Calculated properties

Mo<sub>3</sub>N<sub>4</sub>W (P-3m1)
functional: PET-OMAD-S (machine-learned potential)
isotropic shear modulus μ (Hill approximation): 180.8 GPa
VRH Young's modulus: 463.2 GPa
C<sub>11</sub>: 539.0 GPa
C<sub>12</sub>: 235.1 GPa
C<sub>13</sub>: 241.6 GPa
C<sub>33</sub>: 668.2 GPa

CaClI<sub>2</sub>Rb (P4/mmm), at 4 GPa
functional: GGA-PBE
atomic volume: 35.8 Å³/atom

InSi (I-4m2)
functional: PET-OMAD-S (machine-learned potential)
formation energy: 0.36 eV atom⁻¹

AuSbSn<sub>8</sub> (C222)
functional: LDA
theoretical band gap: 0.00 eV

Mg2CdZn3O6 (Cm), -2.25% uniaxial strain along [001], other dimensions held
functional: r²SCAN
lowest Γ-point phonon frequency excluding acoustic modes (imaginary reported as negative): 58.73 cm⁻¹
average ε<sub>∞</sub>: 3.856
isotropically averaged refractive index n(λ → ∞): 1.964

GaInN<sub>4</sub>Sc<sub>2</sub> (Pmm2), +0.5% biaxial strain in the (001) plane
functional: GGA-PBE
strain energy E<sub>s</sub>: 0.660 meV per atom
mean biaxial stress (tension positive): 2.021 GPa

Ba<sub>2</sub>O<sub>6</sub>PbZr (P4/mmm)
functional: SevenNet-0 (machine-learned potential)
isotropic shear modulus μ (Hill approximation): 69.15 GPa
VRH Young's modulus: 173.8 GPa
C<sub>11</sub>: 209.0 GPa
C<sub>12</sub>: 83.96 GPa
C<sub>13</sub>: 64.00 GPa
C<sub>33</sub>: 228.8 GPa

Ga<sub>2</sub>S<sub>2</sub>Se (Imm2), +2.4% biaxial strain in the (100) plane
functional: GGA-PBEsol
atomic volume: 23.1 Å³/atom

CGeSi<sub>2</sub> (Cm)
functional: LAK
average DOS within approximately ±0.2 eV of the Fermi level: 0.064 states/eV per atom

thortveitite-type Ge<sub>2</sub>In<sub>2</sub>O<sub>7</sub>, -0.5% uniaxial strain along [001]
functional: GGA-PBEsol
maximum first-shell Ge–neighbour separation r<sub>max</sub>: 1.766 Å
mean transverse strain ε<sub>trans</sub>: 0.185 %

Si9C (Imm2), +4.5% shear strain between [001] and [010]
functional: GGA-PBEsol
theoretical band gap: 0.00 eV

B<sub>2</sub>HfZr (P4/mmm)
functional: GGA-PBE
crystallographic density D<sub>x</sub>: 8.379 g/cc
average nearest-neighbor distance: 2.433 Å
a-axis length: 3.441 Å
lattice constant c: 4.876 Å
B-site bond length averaged over the 6 nearest neighbours: 2.435 Å

Ba<sub>4</sub>CoNbO<sub>8</sub> (Cmmm)
functional: PBE+U
net magnetic moment μ: 0.00 μB per atom

In2PAs (R3m)
functional: HSE06+D3(BJ)
theoretical direct band gap: 0.827 eV

Ba<sub>3</sub>O<sub>9</sub>Pb<sub>2</sub>Zr (P-3m1)
functional: GGA-PBEsol
B<sub>0</sub>: 134 GPa

CoMoNbRh (Pmmm), at 7.5 GPa
functional: PW91
average DOS within approximately ±0.2 eV of the Fermi level: 0.862 states/eV per atom
mean Fermi velocity ⟨v<sub>F</sub>⟩: 4.966 10⁵ m/s

rock-salt GaTe (Fm-3m)
functional: LDA
atomic volume: 23.6 Å³/atom
experiment: GaTe (C2/m): volume 29.94 Å³/atom (diffraction)

C, 2D sheet, -1% biaxial strain in its plane
functional: MACE-MPA-0 (machine-learned potential)
strain energy E<sub>s</sub>: 5.453 meV per atom
average in-plane stress σ<sub>2D</sub> (+ tensile, − compressive): -3.422 N/m

B<sub>2</sub>Fe<sub>2</sub>Ga (Cmmm)
functional: MACE-MPA-0 (machine-learned potential)
B<sub>0</sub>: 180 GPa

CoTe<sub>2</sub>Zn (P-3m1), -1.5% uniaxial strain along [11-20]
functional: GGA-PBEsol
mean transverse strain ε<sub>trans</sub>: 0.588 %

MnSi<sub>2</sub>Sr (I4/mmm), at 4 GPa
functional: SCAN
net magnetic moment μ: 0.62 μB per atom

InN<sub>2</sub>P (P3m1), on the lattice of InBN2
functional: vdW-DF-C09
theoretical band gap: 0.00 eV

PbV<sub>3</sub> (P6<sub>3</sub>/mmc), +1% biaxial strain in the (0001) plane
functional: r²SCAN
a-axis length: 5.787 Å
lattice constant c: 4.497 Å
crystallographic density D<sub>x</sub>: 9.167 g/cc
average nearest-neighbor distance: 2.608 Å
smallest first-neighbour distance of vanadium: 2.509 Å
maximum first-shell V–neighbour separation r<sub>max</sub>: 3.278 Å

S<sub>2</sub>Ti (P-3m1), +3% biaxial strain in the (0001) plane, other dimensions held
functional: LDA
lowest Γ-point phonon frequency excluding acoustic modes (imaginary reported as negative): 145.1 cm⁻¹

FeLiP (P4/nmm), +3% uniaxial strain along [001]
functional: r²SCAN
a-axis length: 3.655 Å
lattice constant c: 6.018 Å
crystallographic density D<sub>x</sub>: 3.872 g/cc
average nearest-neighbor distance: 2.370 Å
smallest first-neighbour distance of lithium: 2.726 Å
maximum first-shell Li–neighbour separation r<sub>max</sub>: 2.767 Å
experiment: unstrained FeLiP (P4/nmm): a = 3.696 Å (single crystal)

O<sub>2</sub>Sb (Fm-3m)
functional: SCAN
remark: doubtful: it includes the strain energy of another functional's geometry
total energy with respect to the C2/c structure: 497.1 meV per atom

CoMn<sub>2</sub>Pt (P4/mmm), on the lattice of Mn2CoNi
functional: r²SCAN
average DOS within approximately ±0.2 eV of the Fermi level: 0.361 states/eV per atom
mean Fermi velocity ⟨v<sub>F</sub>⟩: 4.158 10⁵ m/s
spin polarization P close to the Fermi level: 92.51 %
largest on-site spin moment: 3.527 Bohr magnetons

MgZn2Se3 (P3m1)
functional: WC
theoretical direct band gap: 1.416 eV

Pt (Fm-3m)
functional: GFN1-xTB (tight binding)
atomic volume: 17.3 Å³/atom
experiment: volume 15.09 Å³/atom (diffraction)

PbSnSeTe (R3m)
functional: PET-OMAD-S (machine-learned potential)
remark: without LO-TO splitting
maximum zone-center phonon frequency (no LO-TO splitting): 120 cm⁻¹

Si<sub>3</sub>Sn (P-4m2), -1% biaxial strain in the (110) plane
functional: GGA-PBE
strain energy E<sub>s</sub>: 2.019 meV per atom
mean biaxial stress (tension positive): -1.308 GPa

C<sub>5</sub>Ti<sub>8</sub> (R-3m), +1.5% uniaxial strain along [0001], other dimensions held
functional: RPBE
average DOS within approximately ±0.4 eV of the Fermi level: 0.515 states/eV per atom